We ran the Hubbard-I limit (on PBEsol, with multiplets scaled to measurement) on EuTiO3(OH) in C2/m and found that its Ln valence from DFT+Hubbard-I is 3 and its ECT (VB → 4f) is 3.47 eV.

We ran PBE on cubic intermetallic Fe3Sn in No. 221 and found that its total magnetic moment per atom is 1.74 μ_B/atom. As measured, Fe3Sn (P63/mmc) has a net moment of 1.7 μB/atom (at 2 K, by SQUID magnetometry, on a single crystal).

We ran PBE on cubic intermetallic Sc3Sn in No. 221 and found that its total magnetic moment per atom is 0.51 μ_B/atom.

We ran r²SCAN+U on melilite-type FeBa2Ge2O7 and found that its maximum altermagnetic spin splitting is 0.00 eV, its mean altermagnetic band splitting is 0.000 eV and its stabilization energy of the best altermagnetic state over the best non-altermagnetic state is 0.0 meV per magnetic atom.

When hexagonal manganese molybdenum nitride MnMo2N3 in No. 194 is calculated with r2SCAN, the E_f is -0.56 eV atom⁻¹.

We ran r2SCAN on tetragonal potassium aluminum selenide KAlSe2 in No. 140 and found that its electronic part of the relative permittivity at the r²SCAN level is 4.53.

When spinel V2ZnO4 is calculated with r2SCAN, the average volume per atom is 10.4 Å³ per atom. Measurements on V2ZnO4 (Fd-3m) find a volume of 10.62 Å³/atom (diffraction).

When monoclinic rubidium tungsten sulfide Rb2WS4 in No. 11 is calculated with r2SCAN, the negative of the reaction energy for O2 uptake is 4.41 eV per molecule and the first-step O2 uptake by mass is 22.1 %.

When monoclinic beryllium cobalt oxide Be2CoO3 in No. 9 is calculated with r2SCAN, the average volume per atom is 8.2 Å³ per atom.

When CaPtF6 in R-3 is calculated with PBE, the bulk modulus is 12 GPa.

We ran HSE06 on Hf3TeSe6 in P21/m and found that its calculated bandgap energy is 0.75 eV.

When OsTe2 in Pa-3 is calculated with r2SCAN, the E_f is -0.13 eV atom⁻¹.